Computed values

* YbFe2O4 [R-3m]: GGA-PBEsol volume 11.9 Å³ per atom; vs experimental value: volume 12.33 Å³/atom (diffraction)
* antiferroelectric orthorhombic PbHfO3: BEEF-vdW elastic constant C33 241 GPa, elastic constant C44 73.5 GPa, elastic constant C66 79.1 GPa
* NaCl-type GdAs: r²SCAN+rVV10 lattice constant a 5.862 Å; vs experimental value: a = 5.854 Å
* monoclinic NaSbS2 [C2/c]: LAK lattice constant a 5.940 Å, lattice constant b 5.940 Å, lattice constant c 6.936 Å, cell angle α 113.81 degrees, cell angle β 113.88 degrees, cell angle γ 90.72 degrees; vs experimental value: a = 8.23, b = 8.25, c = 6.84 Å (on the paper's own axes)